Computed values

SnSi2O6 in C2
functional: GGA-PBEsol
remark: without LO-TO splitting
ω_max(Γ): 1052 1/cm

BaLaAuSi3 in Amm2
functional: GGA-PBEsol
density of states N(E) averaged over approximately EF ± 0.4 eV: 0.489 states/eV per atom

trirutile-type Li2TiF6, -4.5% (001) biaxial strain, out-of-plane dimension fixed
functional: PET-MAD-S 1.6 (machine-learned potential)
remark: without LO-TO splitting
ω_max(Γ): 728 1/cm

Hf3TaN4 in R-3m
functional: GGA-PBE
density of states N(E) averaged over approximately EF ± 0.2 eV: 0.347 states/eV per atom

ordered W0.375Mo0.625 in C2, ε_biax = +2.4% in the (001) plane
functional: LAK
calculated band gap: 0.00 eV

ordered Mg0.25Zn0.75O in P3m1, ε_biax = -1.2% in the (0001) plane
functional: GGA-PBEsol
a-axis length: 3.212 Å
unit cell dimension c: 10.49 Å
D_calc: 5.036 g/cm^3
⟨dNN⟩: 1.965 Å
distance from magnesium to the closest atom in its first coordination shell: 1.952 Å
longest center-to-vertex distance in the Mg coordination polyhedron: 1.977 Å

HfO2 in P42/nmc, +4.5% biaxial strain in the (001) plane
functional: HSE06@PBE
calculated min. direct gap: 5.721 eV
experiment: unstrained HfO2 (monoclinic, P21/c): smallest direct gap = 5.61 eV (powder, 300 K, diffuse reflectance)

MnFe2V2O8 in Cmce
functional: r²SCAN
calculated k-mesh bandgap (can be wider than the actual bandgap, values under 0.1 eV given as 0): 0.00 eV

GaP in R-3m, -1.6% biaxial strain in the (10-10) plane
functional: GFN1-xTB (tight binding)
volume: 23.1 A^3/atom
experiment: unstrained GaP (F-43m): volume = 20.24 Å³/atom (diffraction)

Al2O3 in R3m, +1.5% biaxial strain in the (0001) plane, other dimensions held
functional: LDA
strain energy: 7.515 meV per atom
⟨σ∥⟩ (tension positive): 9.010 GPa

ordered HfSe1.5S0.5, 2D form, +1.6% uniaxial strain along the shortest lattice vector
functional: GGA-PBE
hole effective mass (harmonic mean over directions): 0.204 m0
strain energy: 2.111 meV per atom
uniaxial membrane stress (negative in compression): 1.073 N/m

ordered PbS0.4Se0.2Te0.4 in I4mm
functional: MACE-MPA-0 (machine-learned potential)
formation enthalpy: -0.46 eV per atom

KLaSn2O6 in P4/mmm, ε_biax = +0.8% in the (001) plane
functional: PW91
calculated min. direct gap: 1.724 eV

A15 Nb3Pt in Pm-3n, +3% biaxial strain in the (111) plane
functional: r²SCAN
volume: 17.7 A^3/atom
experiment: unstrained Nb3Pt (Pm-3n): volume = 16.96 Å³/atom (diffraction)

NbTi3O8 in P2/m
functional: SevenNet-l3i5 (machine-learned potential)
volume: 11.1 A^3/atom

InAlSb2 in P-4m2, at 8 GPa
functional: LDA
calculated min. direct gap: 1.077 eV

LuNi5 in P6/mmm
functional: GGA-PBE
density of states N(E) averaged over approximately EF ± 0.2 eV: 1.092 states/eV per atom
spin polarization near EF: -12.10 %
largest single-site spin moment (m_max): 0.280 μB

β-Si3N4 in P63/m
functional: GGA-PBE
D_calc: 3.104 g/cm^3
⟨dNN⟩: 1.750 Å
a-axis length: 7.686 Å
unit cell dimension c: 2.934 Å
mean distance d_avg of the 4 nearest atoms from the Si site: 1.752 Å
experiment: density = 3.2 g/cm³ (β, whisker), a = 7.607, c = 2.911 Å (β, ceramic, sintered with BeO and MgO additions, X-ray diffraction)

NaCrO2 in C2/m
functional: PET-OMat-S (machine-learned potential)
volume: 10.7 A^3/atom

K2CaSiO4 in I-42m
functional: BLYP
remark: doubtful: it includes the strain energy of another functional's geometry
formation enthalpy: -2.41 eV per atom

ordered Cd0.5Hg0.5Te in P-4m2
functional: LDA
isotropic shear modulus μ (Hill approximation): 15.34 GPa
VRH-averaged elastic modulus E: 41.53 GPa
stiffness matrix element C11: 72.31 GPa
stiffness matrix element C12: 28.40 GPa
stiffness matrix element C13: 41.10 GPa
stiffness matrix element C33: 58.79 GPa

ordered In0.5Ga1.5O3 in Cm, at a pressure of 9 GPa
functional: GGA-PBEsol
calculated min. direct gap: 2.046 eV
experiment: In0.5Ga1.5O3 (alloy, monoclinic beta-Ga2O3 type (dominant), C2/m): band gap = 4.55 eV (film)

Pt in Im-3m
functional: GFN1-xTB (tight binding)
ΔE vs. FCC: 10.20 meV per atom

Cu5As in R32
functional: SevenNet-l3i5 (machine-learned potential)
bulk modulus: 131 GPa